Simulation summary

[PBEsol] Sc2S2Se (I-4m2): min. optical phonon freq. at Γ (imag. as negative) = 34.48 cm-1
[optB88-vdW] HfZrTiN3 (P3m1), (11-20) surface, 9.4 Å film (remark: doubtful: it includes the strain energy of another functional's geometry): γ_surf = 2.89 J/m2
[LAK] ZrTiInC (P-6m2): DOS within ~0.4 eV of EF = 0.299 states/eV per atom
[PBE] WTiSi2 (P-6m2): lattice parameter a = 2.965 Å, unit cell dimension c = 7.888 Å, calculated density = 7.958 g/cm^3, average nearest-neighbor distance = 2.595 Å, min. internuclear distance = 2.578 Å
[SevenNet-l3i5 (machine-learned potential)] Ge5C (P-1), neutral C vacancy, 24-atom cell, Ge-rich: energy of formation = 1.06 eV
[PBEsol] (010)-oriented HfTaSi surface (Amm2), thickness t = 3.5 Å: DOS within ~0.2 eV of EF = 0.968 states/eV per atom
[PBE] MgZnO2 (P3m1), Ag_Zn, site fraction 1/9: substitutional energy = 3.84 eV
[r2SCAN] Hf2ZrC3 (P-3m1), Cl_C (next to 3 Hf and 3 Zr), site fraction 1/12: lattice parameter a = 3.326 Å, unit cell dimension c = 8.163 Å, ⟨dNN⟩ (dopant site, 6-fold coordination) = 2.521 Å, relative variation of the volume per atom = 3.054 %
[r2SCAN] (100)-oriented LaPd2Ge2 surface (I4/mmm), thickness t = 6.6 Å: theoretical E_gap = 0.00 eV [experiment: bulk LaPd2Ge2 (I4/mmm): band gap 0 eV (a metal, no gap)]
[PET-OMat-S (machine-learned potential)] Cd2Zn8TeS5Se4 (Pm): formation energy per atom = -0.69 eV/atom
[PBE+D3] KNa3In2Al2 (P-4m2), Pb_In (site 2 of 2), site fraction 1/8: DOS within ~0.4 eV of EF = 0.243 states/eV per atom
[PBEsol] ZrNbO4 (P-4m2), V_O⁰ (4-fold site), 24-atom simulation cell, with respect to the elemental phases: energy of formation = 4.73 eV
[BLYP] Sc2InN3 (P-3m1): average volume per atom = 12.5 Å³/atom
[PBE] (0001)-oriented SnGe surface (P-6m2), 21.1 Å layer with hydrogen surface passivation: DOS within ~0.2 eV of EF = 0.020 states/eV per atom
[PBEsol] VNb2CN2 (P-6m2), Sb substituting for V, 1 in 4: substitutional energy = 5.88 eV
[LDA] Sc3AlIn2N6 (C2/m), (100) surface, 14.1 Å film: ionization potential (IP) = 4.22 eV